DFT results

| crystal | symmetry | theory | lattice parameter a [angstrom] | lattice parameter b [angstrom] | lattice constant c [angstrom] | lab value |
|---|---|---|---|---|---|---|
| forsterite (Mg2SiO4) | Pnma | GGA-PBEsol | 10.206 | 5.987 | 4.763 | a = 10.192, b = 5.978, c = 4.752 Å (diffraction, on the paper's own axes) |